DFT results

* AlB2-type HfB2 (space group P6/mmm), +3% uniaxial strain along [0001], other dimensions held: DFT (PBE) minimum optical phonon frequency ω_min at the Γ point (imaginary modes negative) 411.5 cm-1
* orthorhombic VHfSi2 (space group Pmn21, orthorhombic): DFT-LDA (remark: doubtful: differences from other cells or methods may come from unequal k-meshes, smearings or other settings) minimum optical phonon frequency ω_min at the Γ point (imaginary modes negative) 127.8 cm-1
* TiO2(B) (space group C2/m): DFT (PBEsol) minimum optical phonon frequency ω_min at the Γ point (imaginary modes negative) 121.4 cm-1, orientationally averaged electronic relative permittivity εr,∞ 6.121 [observed: TiO2 (rutile, P42/mnm): electronic permittivity = 7.37 (weighted mean over directions)]
* tetragonal Pd2CaSi2 (space group I4/mmm, tetragonal): PET-OMAD-S (machine-learned potential) minimum optical phonon frequency ω_min at the Γ point (imaginary modes negative) 119.5 cm-1
* Sc3SbSe3Te3 (space group Cm): SevenNet-l3i5 (machine-learned potential) minimum optical phonon frequency ω_min at the Γ point (imaginary modes negative) 40.37 cm-1
* Si5Ge3 (space group P-43m): PET-OMAD-S (machine-learned potential) minimum optical phonon frequency ω_min at the Γ point (imaginary modes negative) 95.55 cm-1
* α-quartz SiO2 (space group P3221, trigonal), +1% biaxial strain in the (0001) plane: DFT (PBEsol) minimum optical phonon frequency ω_min at the Γ point (imaginary modes negative) 115.2 cm-1, orientationally averaged electronic relative permittivity εr,∞ 2.455 [observed: unstrained SiO2 (α-quartz, P3121): electronic permittivity = 2.4]
* monoclinic Ag5In3O4 (space group C2/m, monoclinic): SevenNet-0 (machine-learned potential) minimum optical phonon frequency ω_min at the Γ point (imaginary modes negative) -62.73 cm-1
* tetragonal Pd2BaP2 (space group P4/mmm, tetragonal), at 1 GPa: DFT (PBE) minimum optical phonon frequency ω_min at the Γ point (imaginary modes negative) 83.41 cm-1
* hexagonal In2CaAsP (space group P63mc, hexagonal): SevenNet-0 (machine-learned potential) minimum optical phonon frequency ω_min at the Γ point (imaginary modes negative) 29.66 cm-1
* rhombohedral AlYO3 (space group R32, rhombohedral), +2.4% uniaxial strain along [1-100], other dimensions held: DFT (PBEsol) minimum optical phonon frequency ω_min at the Γ point (imaginary modes negative) 121.2 cm-1
* MoSe2, two-dimensional structure, +0.5% uniaxial strain along a shortest lattice vector: GFN1-xTB (tight binding) minimum optical phonon frequency ω_min at the Γ point (imaginary modes negative) 139.5 cm-1
* GaAlAsSb (space group R3m): DFT (PBE) minimum optical phonon frequency ω_min at the Γ point (imaginary modes negative) 52.05 cm-1
* cubic perovskite TiBaO3, +1% uniaxial strain along [110]: DFT (PBEsol) minimum optical phonon frequency ω_min at the Γ point (imaginary modes negative) -210.1 cm-1, orientationally averaged electronic relative permittivity εr,∞ 6.738, isotropically averaged refractive index n(λ → ∞) 2.596 [observed: unstrained TiBaO3 (cubic perovskite, Pm-3m): refractive index = 2.4 (single crystal); unstrained TiBaO3 (tetragonal perovskite, P4mm): electronic permittivity = 5.3 (single crystal, ellipsometry)]
* cubic SnSrO3 (space group Pm-3m, cubic), at 20 GPa: rigid-ion Morse (force field) minimum optical phonon frequency ω_min at the Γ point (imaginary modes negative) 148.6 cm-1
* hexagonal perovskite NiRbCl3, -1.5% biaxial strain in the (0001) plane: DFT (PBE) minimum optical phonon frequency ω_min at the Γ point (imaginary modes negative) 34.58 cm-1
* HfZrO4 (space group P-4m2), +0.5% biaxial strain in the (001) plane: SevenNet-0 (machine-learned potential) minimum optical phonon frequency ω_min at the Γ point (imaginary modes negative) 21.68 cm-1
* TiGeO4 (space group Cmmm), +1% biaxial strain in the (100) plane: DFT (PBE) minimum optical phonon frequency ω_min at the Γ point (imaginary modes negative) 63.56 cm-1
* tetragonal BiScO2Te (space group I4mm, tetragonal), -2% biaxial strain in the (110) plane: PET-OMAD-S (machine-learned potential) minimum optical phonon frequency ω_min at the Γ point (imaginary modes negative) 80.25 cm-1
* tetragonal MnCoErSi2 (space group I-4m2, tetragonal): SevenNet-0 (machine-learned potential) (remark: not the ground state) minimum optical phonon frequency ω_min at the Γ point (imaginary modes negative) 121.1 cm-1
* monoclinic InAuO3 (space group C2/c, monoclinic): SevenNet-0 (machine-learned potential) minimum optical phonon frequency ω_min at the Γ point (imaginary modes negative) 79.39 cm-1
* hexagonal NbNaS2 (space group P63/mmc, hexagonal), -2.25% biaxial strain in the (0001) plane: revPBE minimum optical phonon frequency ω_min at the Γ point (imaginary modes negative) 50.62 cm-1
* monoclinic Sn3CuAu2 (space group C2/m, monoclinic): MACE-MPA-0 (machine-learned potential) minimum optical phonon frequency ω_min at the Γ point (imaginary modes negative) 23.70 cm-1
* YAlN2 (space group I41/amd), on the lattice of YScN2: PET-OMat-S (machine-learned potential) minimum optical phonon frequency ω_min at the Γ point (imaginary modes negative) -273.8 cm-1
* D019 Al3Y (space group P63/mmc, hexagonal): DFT (PBEsol) minimum optical phonon frequency ω_min at the Γ point (imaginary modes negative) 127.5 cm-1
* tetragonal WTeO6 (space group P4/mmm, tetragonal): PET-OMat-S (machine-learned potential) minimum optical phonon frequency ω_min at the Γ point (imaginary modes negative) 53.19 cm-1
* trigonal AlAuS2 (space group P-3m1, trigonal): DFT (PBEsol) minimum optical phonon frequency ω_min at the Γ point (imaginary modes negative) -86.48 cm-1
* trigonal Co9WTa2 (space group P-3m1, trigonal): SevenNet-l3i5 (machine-learned potential) minimum optical phonon frequency ω_min at the Γ point (imaginary modes negative) 71.79 cm-1
* zinc-blende GaN (space group F-43m), +2.4% uniaxial strain along [001], other dimensions held: revPBE+D3 minimum optical phonon frequency ω_min at the Γ point (imaginary modes negative) 551.5 cm-1
* tetragonal SnSiO4 (space group I41md, tetragonal): rigid-ion Morse (force field) minimum optical phonon frequency ω_min at the Γ point (imaginary modes negative) -212.9 cm-1
* orthorhombic Ni5Pt3CoFe3 (space group Pmm2, orthorhombic): PET-OMat-S (machine-learned potential) minimum optical phonon frequency ω_min at the Γ point (imaginary modes negative) 78.17 cm-1
* trigonal In3NPAs (space group P3m1, trigonal): PET-MAD-S 1.6 (machine-learned potential) minimum optical phonon frequency ω_min at the Γ point (imaginary modes negative) 42.05 cm-1